{"formula": "CaRh2GaGe", "sg": "I4mm", "case": "Si substituting for Ga, 1 in 5", "xc": "N12", "density of states within about 0.4 eV of the Fermi level [states/eV per atom]": 0.402}
{"formula": "1T-zirconium ditelluride", "xc": "rVV10", "density of states within about 0.4 eV of the Fermi level [states/eV per atom]": 0.350}
{"formula": "monoclinic Cu1 F6 Ni1 Sr1(100)", "sg": "C2", "case": "d_slab = 5.4 Å", "xc": "r2SCAN meta-GGA", "electron affinity [eV]": 5.32}
{"formula": "YFe4Sn6", "case": "(001) film, about 9 Å thick (on the ordered crystal's own axes), with Ge for the outermost Sn", "xc": "HISS", "density of states within about 0.2 eV of the Fermi level [states/eV per atom]": 0.232, "spin polarisation near the Fermi level [%]": 17.94, "largest spin moment on one atom [μB]": 2.974}
{"formula": "monoclinic RbSnCl3 (rubidium tin trichloride)", "sg": "P21/m", "case": "(100) surface, d_slab = 22.0 Å", "xc": "DFT (PBEsol)", "electron affinity [eV]": 2.83}
{"formula": "rhombohedral Ba1 Pb3", "sg": "R-3m", "xc": "r2SCAN+rVV10", "density of states within about 0.4 eV of the Fermi level [states/eV per atom]": 0.468}
{"formula": "La2Zr2O7", "sg": "Fd-3m", "case": "Br substituting for O (next to 4 La), 1 in 28", "xc": "HSEsol", "calculated widest gap near the Fermi level [eV]": 4.143, "calculated gap between filled and empty levels [eV]": 1.119, "net spin moment of the cell [μB]": 1, "largest spin moment on one atom [μB]": 0.078}
{"formula": "hexagonal Al1 Pt2 Y1(10-10)", "sg": "P63/mmc", "case": "d_slab = 7.5 Å", "xc": "DFT-LDA", "remark": "doubtful", "density of states within about 0.2 eV of the Fermi level [states/eV per atom]": 0.501}
{"formula": "trigonal Ca2 Cl2 Te1", "sg": "P-3m1", "xc": "vdW-DF3-opt2", "shear modulus (Hill average) [GPa]": 16.61, "Young's modulus (Hill average) [GPa]": 43.65, "elastic constant C11 [GPa]": 63.16, "elastic constant C12 [GPa]": 29.23, "elastic constant C13 [GPa]": 35.02}
{"formula": "monoclinic Cd1 Li2 Se2 Si1 Te2", "sg": "C2", "xc": "rev-vdW-DF2", "mean electron effective mass [electron masses]": 0.17}
{"formula": "alpha-TiCl3", "sg": "R-3", "case": "sheet, 1 layer", "xc": "DFT-LDA", "work function [eV]": 5.31}
{"formula": "orthorhombic C2 Ge2 Si3 Sn1(110)", "sg": "Fmm2", "case": "d_slab = 4.9 Å", "xc": "HSE06 hybrid DFT", "calculated smallest direct gap [eV]": 1.390}
{"formula": "GaAl5As4Sb2", "sg": "P2", "xc": "r2SCAN+SOC", "calculated widest gap near the Fermi level [eV]": 1.003, "calculated gap between filled and empty levels [eV]": 1.003}
{"formula": "trigonal Al3 Pt2", "sg": "P-3m1", "case": "Zr_Al (6-fold site), substituted fraction x = 1/18", "xc": "r2SCAN meta-GGA", "lattice constant a [Å]": 4.259, "lattice constant c [Å]": 5.196, "mean distance from the doped site to its 6 nearest neighbours [Å]": 2.677, "change in volume per atom [%]": 2.423}
{"formula": "orthorhombic Pd1 Sr2", "sg": "Pnma", "xc": "DFT (PBEsol)", "density of states within about 0.4 eV of the Fermi level [states/eV per atom]": 0.517}
{"formula": "hexagonal Ca3 N1", "sg": "P63/mcm", "xc": "SG4", "density of states within about 0.4 eV of the Fermi level [states/eV per atom]": 0.554}
{"formula": "Fe1 Sc1 Si1", "case": "thin (100)-oriented layer, around 10 Å in thickness, indices relative to the ordered structure's axes, outermost Fe exchanged for Co", "xc": "DFT (PBEsol)", "work function [eV]": 4.24}
{"formula": "cubic I6 Mn1 Rb2", "sg": "Fm-3m", "xc": "PET-OMat-S (machine-learned potential)", "volume [Å³ per atom]": 42.1}
{"formula": "FeSeO", "sg": "P21/c", "case": "(010) surface, 10.3 Å film", "xc": "r2SCAN meta-GGA", "calculated band gap [eV]": 0.00}
{"formula": "orthorhombic Ge2 Rh5 Si1", "sg": "Pbam", "xc": "EV93", "calculated band gap [eV]": 0.00}
{"formula": "Hf2Zn3", "case": "(001) film, about 8 Å thick, with In for the outermost Zn", "xc": "DFT (PBEsol)", "work function [eV]": 4.32}
{"formula": "orthorhombic MgB4 (magnesium tetraboride)", "sg": "Pnma", "xc": "r2SCAN meta-GGA", "volume [Å³ per atom]": 8.9, "measured": "volume = 9.04 Å³/atom (diffraction)"}
{"formula": "tetragonal Au1 K1 Te2", "sg": "P4/mbm", "xc": "PET-OMAD-S (machine-learned potential)", "elastic constant C44 [GPa]": 5.99, "Poisson's ratio (Hill average)": 0.310, "longitudinal speed of sound in a polycrystal [km/s]": 2.270, "transverse speed of sound in a polycrystal [km/s]": 1.190, "elastic Debye temperature [K]": 124.8}
{"formula": "Bi3AsS6", "sg": "Cmc21", "case": "Sb substituting for S (next to 1 As and 3 Bi), 1 in 24", "xc": "MACE-MPA-0+D3(BJ) (machine-learned potential)", "substitution energy [eV]": 1.49}